orthorhombic MgCu6Ge [Cmmm], Cmmm order by PBEsol => V/N 12.4 Å³/atom
tetragonal CoVBaP2 [I-4m2] by r2SCAN => net magnetic moment μ 0.46 μB per atom
CoPtNi2Si5 [P3m1] by PET-OMat-S (machine-learned potential) => bulk modulus B 151 GPa
trigonal ordered Ga1.5Al0.5NAs [P3m1] by r2SCAN => DOS near EF (about ±0.2 eV) 0.067 states/eV per atom
cubic Al4MgY [F-43m] by AM05 => formation energy -0.25 eV/atom
roquesite (copper indium sulfide), +2% uniaxial strain along [100] by PBEsol => strain energy per atom 1.098 meV per atom, tension-positive uniaxial stress 0.915 GPa
tetragonal Sn2InAu12 [I4/m] by PBEsol => formation energy -0.08 eV/atom
monoclinic C30H18 [P21/c] by HSE06+D3 => shortest C–X distance (X in the first shell) 1.078 Å, distance from C to its farthest first-shell neighbor 1.458 Å
rhombohedral Mn2NiFeO6 [R3], on the lattice of FeNiTi2O6 by HSE06 => net magnetic moment μ 1.20 μB per atom
Sr2CoH5 [I4mm] by MACE-MPA-0 (machine-learned potential) => V/N 12.8 Å³/atom
trigonal ordered CdBe2Se1.5Te1.5 [P3m1] by evGW@r2SCAN => calculated minimum direct band gap 1.836 eV
tetragonal Co3NbSi5 [I-4m2] by PET-OMat-S (machine-learned potential) => V/N 13.7 Å³/atom
HfZrTa4Mo2C6 [Pm] by HSE06 => DOS near EF (about ±0.4 eV) 0.169 states/eV per atom
tetragonal MoTa6 [I4/mmm], at 1.5 GPa by PBEsol => V/N 17.2 Å³/atom
B2 CoTi [Pm-3m] by LDA (remark: doubtful) => polycrystalline P-wave velocity 6.063 km/s, transverse acoustic velocity vT in polycrystalline form 2.328 km/s, θD from elastic constants 341.1 K [experiment: Debye temperature 400 K (from elastic constants, quoted from Siethoff)]
tetragonal Pb2ZrCaO6 [P4mm] by PBEsol => V/N 14.8 Å³/atom
monoclinic Pb4Au4YLa3 [C2/m] by BLYP (remark: doubtful: it includes the strain energy of another functional's geometry) => formation energy -0.59 eV/atom
rhombohedral ordered Hg0.8Zn0.2Se0.2Te0.8 [R3m] by SevenNet-l3i5 (machine-learned potential) => formation energy -0.23 eV/atom
orthorhombic PtMoGe [Pnma] by r2SCAN+SOC => calculated band gap Eg 0.00 eV
tetragonal FeRuCaP2 [I-4m2] by r2SCAN => formation energy -0.84 eV/atom
orthorhombic CZGS (Cu2ZnGeS4) [Ama2] by PET-MAD-S 1.6 (machine-learned potential) => GH 22.69 GPa, modulus of elasticity (Hill average) 61.63 GPa, Hill-averaged Poisson ratio 0.358, polycrystalline P-wave velocity 4.870 km/s, transverse acoustic velocity vT in polycrystalline form 2.291 km/s, θD from elastic constants 288.3 K [experiment: Cu2ZnGeS4 (I-42m): Debye temperature 340 K (polycrystal, from elastic constants, from ultrasonic pulse-echo speeds of sound)]
rhombohedral ordered Mo0.5W0.5B2 [R-3m], R-3m order with 0% unlike pairs by vdW-DF-C09 (remark: doubtful: it includes the strain energy of another functional's geometry) => total energy minus that of the R-3m configuration in which 14% of pairs are unlike 1.037 meV per atom
triclinic Ni2Pt3Fe [P-1], P-1 order by PBEsol => formation energy -0.10 eV/atom
rhombohedral InB4N2As3 [R3m] by BEEF-vdW => formation energy 0.20 eV/atom